* NaO3 (space group P21), under 10 GPa: DFT (PBEsol) (remark: doubtful: the cells may differ in a second way, such as a distortion that only some of them made, so their differences needn't come from the stated change) softest optical mode frequency at q = 0 (negative if unstable) 121.0 cm-1
* Zr2PdIrCu2In2 (space group P-4m2): MACE-MPA-0 (machine-learned potential) softest optical mode frequency at q = 0 (negative if unstable) -29.04 cm-1
* hexagonal MnCoGe (space group P63/mmc), +1.6% biaxial strain in the (10-10) plane: HSE06 hybrid DFT softest optical mode frequency at q = 0 (negative if unstable) -40.01 cm-1
* SC16 GaAs: DFT (PBEsol) softest optical mode frequency at q = 0 (negative if unstable) 60.70 cm-1, directionally averaged lattice thermal conductivity κL at 300 K 11.72 W m-1 K-1, direction-averaged lattice contribution to the thermal conductivity at 300 K with every element isotopically pure 11.79 W m-1 K-1 [measured: GaAs (F-43m): thermal conductivity = 0.455 W/(cm K)]
* CsK2Br3 (space group Immm): DFT (PBEsol) softest optical mode frequency at q = 0 (negative if unstable) 41.75 cm-1, orientationally averaged electronic relative permittivity εr,∞ 2.636, static refractive index n(0) averaged over directions 1.624
* Zr2TiAu (space group P4/mmm), +1.6% biaxial strain in the (100) plane: PET-OMat-S (machine-learned potential) softest optical mode frequency at q = 0 (negative if unstable) 81.18 cm-1
* AgAuS (space group P21/m), +2% biaxial strain in the (100) plane, other dimensions held: SevenNet-l3i5+D3(BJ) (machine-learned potential) softest optical mode frequency at q = 0 (negative if unstable) 23.18 cm-1
* ZrAl3-type Pd3In, under biaxial strain of +2% in the (100) plane, other dimensions fixed: DFT (PBEsol) softest optical mode frequency at q = 0 (negative if unstable) 90.18 cm-1
* K3Nb2BiO9 (space group P-3m1): DFT (PBEsol) softest optical mode frequency at q = 0 (negative if unstable) 99.14 cm-1, orientationally averaged electronic relative permittivity εr,∞ 6.055, static refractive index n(0) averaged over directions 2.461
* monoclinic CoAs2, +0.5% uniaxial strain parallel to [010]: DFT (PBEsol) softest optical mode frequency at q = 0 (negative if unstable) 101.2 cm-1, directionally averaged lattice thermal conductivity κL at 300 K 26.08 W m-1 K-1, direction-averaged lattice contribution to the thermal conductivity at 300 K with every element isotopically pure 26.08 W m-1 K-1 [measured: unstrained CoAs2 (P21/c): thermal conductivity = 11.7 W/(m K) (polycrystal, 300 K, total thermal conductivity)]
* Ge2BiSbTe5 (space group R3m): DFT-LDA softest optical mode frequency at q = 0 (negative if unstable) 28.60 cm-1
* Sc2IrCu (space group Fm-3m): DFT-LDA softest optical mode frequency at q = 0 (negative if unstable) 117.4 cm-1
* CuIn (space group P63/mmc): SevenNet-0 (machine-learned potential) softest optical mode frequency at q = 0 (negative if unstable) 80.01 cm-1
* Al3BP3Sb (space group P3m1), under 4 GPa: r2SCAN meta-GGA softest optical mode frequency at q = 0 (negative if unstable) 45.23 cm-1
* LaTiSi3 (space group P63/mmc): DFT (PBEsol) softest optical mode frequency at q = 0 (negative if unstable) 88.05 cm-1, phonon contribution to the basal-plane electrical resistivity at 300 K 25.68 μΩ-cm, phonon contribution to the c-axis resistivity at 300 K 27.01 μΩ-cm, λep 0.196, electron mean free path at 300 K 13.23 nm
* ordered Sn0.25Si0.75 (space group R-3m), using the GeSi3 cell parameters: DFT (PBEsol) softest optical mode frequency at q = 0 (negative if unstable) 35.32 cm-1
* La4In2O (space group I4/mmm): HSE03 softest optical mode frequency at q = 0 (negative if unstable) 19.33 cm-1
* Au3Ag4 (space group Immm), +3.6% uniaxial strain along [010], other dimensions held: DFT (PBEsol) softest optical mode frequency at q = 0 (negative if unstable) 30.66 cm-1
* MgZn2S3 (space group P63mc): DFT (PBEsol) softest optical mode frequency at q = 0 (negative if unstable) 33.24 cm-1, directionally averaged lattice thermal conductivity κL at 300 K 15.50 W m-1 K-1, κph(300 K) perpendicular to the c axis 17.71 W m-1 K-1, κL,c(300 K) 11.07 W m-1 K-1, direction-averaged lattice contribution to the thermal conductivity at 300 K with every element isotopically pure 16.17 W m-1 K-1
* ZnGa2GeO6 (space group P-3m1): MACE-MPA-0+D3(BJ) (machine-learned potential) softest optical mode frequency at q = 0 (negative if unstable) 49.22 cm-1
* Hf4Al (space group I4/m): DFT (PBEsol) softest optical mode frequency at q = 0 (negative if unstable) 65.46 cm-1, phonon contribution to the basal-plane electrical resistivity at 300 K 88.93 μΩ-cm, phonon contribution to the c-axis resistivity at 300 K 72.17 μΩ-cm, λep 0.898, electron mean free path at 300 K 1.680 nm
* CoNiCu2 (space group I-4m2): EAM (force field) softest optical mode frequency at q = 0 (negative if unstable) 192.2 cm-1
* VWO5 (space group Amm2): MACE-MPA-0 (machine-learned potential) softest optical mode frequency at q = 0 (negative if unstable) -452.2 cm-1
* InS (space group R-3m), +4.5% shear strain between [11-20] and [0001]: r2SCAN+D3(BJ) softest optical mode frequency at q = 0 (negative if unstable) 46.62 cm-1